- ordered Zr0.5Hf0.5N (P-6m2): GGA-PBE formation energy -1.80 eV per atom
- TiWN (I41md): PW91 (remark: doubtful: it includes the strain energy of another functional's geometry) formation energy -0.78 eV per atom
- AgCuSn (F-43m): PET-OMat-S (machine-learned potential) formation energy 0.04 eV per atom
- rocksalt tin(II) sulfide: PET-OMat-S (machine-learned potential) formation energy -0.42 eV per atom [measured: SnS (Pnma): formation enthalpy = -110 kJ/mol (298 K, thermochemical tables)]
- In3CuAg (P3m1): GGA-PBE (remark: doubtful: it includes the strain energy of another functional's geometry) formation energy 0.08 eV per atom
- Ta2ZrC3 (P-3m1): r2SCAN+rVV10 (remark: doubtful: it includes the strain energy of another functional's geometry) formation energy -0.88 eV per atom
- TaMo (P4/nmm): PET-OMat-S (machine-learned potential) formation energy -0.12 eV per atom
- ordered InSb0.75P0.25 (P-43m): SCAN formation energy -0.18 eV per atom
- MoWC (R3m): r²SCAN formation energy -0.05 eV per atom
- VZr3 (Fm-3m): r²SCAN (remark: doubtful: it includes the strain energy of another functional's geometry) formation energy 0.11 eV per atom
- Al2CuCo (Fm-3m): GGA-PBEsol formation energy -0.39 eV per atom
- Al2IrTi (I-4m2): r²SCAN formation energy -0.73 eV per atom